Simulation summary

HSE06 predicts that AgCuGa$_2$Te$_2$Se$_2$ (C2, no. 5) has a volume of 26 Å³/atom.
r2SCAN gives PtNiAl$_3$ (P3m1, no. 156) a volume of 15 Å³/atom.
PET-OMat-S (machine-learned potential) predicts that Ta$_4$CrMn (Amm2, no. 38) has a volume of 16 Å³/atom.
PBEsol gives URuB$_4$ (Cmmm, no. 65) a volume of 10 Å³/atom.
r2SCAN gives InGa$_4$P$_2$N$_2$Sb (Cm, no. 8) a volume of 19 Å³/atom.
PBEsol predicts that Cd$_2$GeSe$_4$ (Fmm2, no. 42) has a volume of 28 Å³/atom.
r2SCAN predicts that Ag$_4$Hf$_2$S$_4$TeSe (Cm, no. 8) has a volume of 24 Å³/atom.
SevenNet-l3i5 (machine-learned potential) predicts that Mg$_2$Zn$_8$Se$_2$Te$_5$S$_3$ (Pm, no. 6) has a volume of 26 Å³/atom.
PBEsol gives Nb$_4$V$_2$Mo$_3$ (P$\bar{3}$m1, no. 164) a volume of 16 Å³/atom.
r2SCAN predicts that TiRhPtAu (I$\bar{4}$m2, no. 119) has a volume of 15 Å³/atom.
PBEsol predicts that Ag$_2$Hg$_6$BiSbO$_{12}$ (R$\bar{3}$, no. 148) has a volume of 16 Å³/atom.
MACE-MPA-0 (machine-learned potential) gives alpha-Ti (P63/mmc) a volume of 17 Å³/atom. As measured, Ti (P63/mmc) has a volume of 17.66 Å³/atom (diffraction).
r2SCAN predicts that Ti$_2$NbP (Cmcm, no. 63) has a volume of 16 Å³/atom.
PET-MAD-S 1.6 (machine-learned potential) gives V$_5$Pd$_7$ (C2/m, no. 12) a volume of 14 Å³/atom.
r2SCAN predicts that OsSbTe (P21/c) has a volume of 22 Å³/atom.
PBEsol gives SrSe (strontium monoselenide) (P6$_3$/mmc, no. 194) a volume of 30 Å³/atom. In the lab, SrSe (Fm-3m) shows a volume of 30.23 Å³/atom (diffraction).
PET-MAD-S 1.6 (machine-learned potential) predicts that HfNb$_2$MoC$_4$ (C2/m, no. 12) has a volume of 11 Å³/atom.
MACE-MPA-0 (machine-learned potential) predicts that Ca2SnO4 (Pbam) has a volume of 14 Å³/atom. Measurements on it find a volume of 13.02 Å³/atom (diffraction).
r2SCAN predicts that PdIn2 (Fddd) has a volume of 20 Å³/atom.
r2SCAN predicts that Zr$_2$Au$_2$AlGa (P$\bar{4}$m2, no. 115) has a volume of 21 Å³/atom.
PBEsol gives HfZr$_3$Mn$_4$Rh$_4$Ge$_4$ (P$\bar{4}$3m, no. 215) a volume of 14 Å³/atom.
PBEsol gives Sr3GeO (Pnma) a volume of 25 Å³/atom. Measurements on it find a volume of 25.73 Å³/atom (diffraction).
PET-OMAD-S (machine-learned potential) predicts that Cd$_2$ZnS$_3$ (Cm, no. 8) has a volume of 23 Å³/atom.
r2SCAN predicts that TiIrCo$_4$ (F$\bar{4}$3m, no. 216) (remark: doubtful) has a volume of 12 Å³/atom.